{"compound": "tetragonal Fe2PtPd", "space_group": "P4/mmm", "system": "FM state", "method": "DFT (PBEsol)", "net moment [μB per atom]": 1.6}
{"compound": "orthorhombic Zn3Te2S", "space_group": "Cmc21", "method": "HSE06@PBE", "calculated band gap [eV]": 2.4}
{"compound": "VZrS2Se2", "system": "atomically thin sheet", "method": "DFT (PBE)", "density of states within about 0.2 eV of the Fermi level [states/eV per atom]": 0.519, "spin polarisation near the Fermi level [%]": 83.98, "largest spin moment on one atom [μB]": 1.233}
{"compound": "tetragonal WVN2", "space_group": "P4/mmm", "method": "AM05", "remark": "doubtful", "spin polarisation near the Fermi level [%]": 12.75, "largest spin moment on one atom [μB]": 0.486}
{"compound": "cassiterite (SnO2)", "system": "at p = 4 GPa", "method": "DFT (PBE)", "volume [Å³ per atom]": 13, "observed": "SnO2 (P42/mnm) at ambient pressure: volume = 11.92 Å³/atom (diffraction)"}
{"compound": "tetragonal Pb2FeNbO6", "space_group": "P4/mmm", "system": "biaxial ε_∥ = +1.5%, (100) plane", "method": "LDA (VWN)", "density of states within about 0.2 eV of the Fermi level [states/eV per atom]": 0.317, "spin polarisation near the Fermi level [%]": -47.91, "largest spin moment on one atom [μB]": 2.930, "observed": "unstrained PbFe0.5Nb0.5O3 (alloy, rhombohedral perovskite, R3): ordered moment = 0.8 μB (polycrystal, for Fe, 77 K, neutron diffraction)"}
{"compound": "HgZnTe2", "space_group": "P3m1", "system": "-0.75% biaxial strain in the (0001) plane", "method": "DFT (LDA)", "volume [Å³ per atom]": 31}
{"compound": "SrLaGaO4", "space_group": "I4mm", "method": "r2SCAN+rVV10", "remark": "doubtful: it includes the strain energy of another functional's geometry", "energy of formation [eV per atom]": -3.1}
{"compound": "trigonal InFe2GaO6", "space_group": "P-3m1", "system": "biaxial ε_∥ = -1.5%, (10-10) plane", "method": "DFT (PBE)", "remark": "doubtful", "density of states within about 0.2 eV of the Fermi level [states/eV per atom]": 0.671, "energy relative to the unstrained cell [meV/atom]": -5.431}
{"compound": "monoclinic ScCu2InO4", "space_group": "C2/m", "system": "ε_biax = +3% in the (010) plane, all other strains zero", "method": "DFT (PBEsol)", "energy relative to the unstrained cell [meV/atom]": 25.20, "mean in-plane stress, positive in tension [GPa]": 9.850}
{"compound": "orthorhombic Pt2GeSi", "space_group": "Pmc21", "method": "DFT (PBE)", "remark": "doubtful: it includes the strain energy of another functional's geometry", "energy of formation [eV per atom]": -0.5}
{"compound": "cubic PtP2", "space_group": "Pa-3", "system": "constrained to the PtAs2 lattice", "method": "DFT (PBEsol)", "calculated band gap [eV]": 0.4}